Computed values

mTASK gives the (111) surface of rubidium manganese iodide Rb2MnI6 (Fm-3m, no. 225) (12.8 Å thick layer) a largest single-site spin moment (m_max) of 4.014 μB.
DFT-HSE06 gives monoclinic manganese metagermanate (remark: not the ground state) a largest single-site spin moment (m_max) of 4.437 μB. In the lab, MnGeO3 (C2/c) shows an ordered moment of 4.29 μB (for Mn, 4 K, neutron powder diffraction).
DFT-r2SCAN gives the cobalt copper fluoride CoCuF6 (C2/m, no. 12) a largest single-site spin moment (m_max) of 3.225 μB.
r²SCAN+rVV10 gives the (010) surface of MnSbS2Cl (Pnma) (5.7 Å film) (remark: not the ground state) a largest single-site spin moment (m_max) of 4.417 μB.
DFT-HSE06 predicts that Ca2CrSbO6 (P21/c) has a largest single-site spin moment (m_max) of 2.606 μB. Experiment gives it an ordered moment of 2.6 μB (for Cr, low-temperature neutron powder diffraction).
DFT (LDA) predicts that NiCl2 (P63mc) has a largest single-site spin moment (m_max) of 1.412 μB. In the lab, NiCl2 (CdCl2 type, R-3m) shows an ordered moment of 2.11 μB (for Ni).
PBEsol+SOC gives the (110) surface of Ba2TbSbO6 (Fm-3m, no. 225) (6.0 Å thick layer) a largest single-site spin moment (m_max) of 5.699 μB and a maximum magnitude of the site-projected orbital moment of 1.323 μB.
DFT-r2SCAN gives TiVCl6 (C2/m) a largest single-site spin moment (m_max) of 2.239 μB.